DFT results

[r2SCAN] Zr₂Al (I4/mcm, tetragonal): unit cell dimension a = 6.831 Å, lattice parameter c = 5.409 Å [observed: a = 6.854, c = 5.501 Å (powder, X-ray diffraction)]
[HSE06 on r2SCAN geometries] a-In–Ga–Zn–O with cation ratio In:Ga:Zn = 1:1:2, Zn atom (bonded to 4 O; 3.66 Å from the defect) at interstitial H (charge +1; as a hydroxyl; nearest metals Zn at 2.3 Å, In at 2.5 Å, Zn at 2.6 Å, In at 2.7 Å and Zn at 3.2 Å) (remark: such values missed their lab check; a learned potential made the glass): ⁶⁷Zn quadrupole coupling constant (C_Q) = 31.6 MHz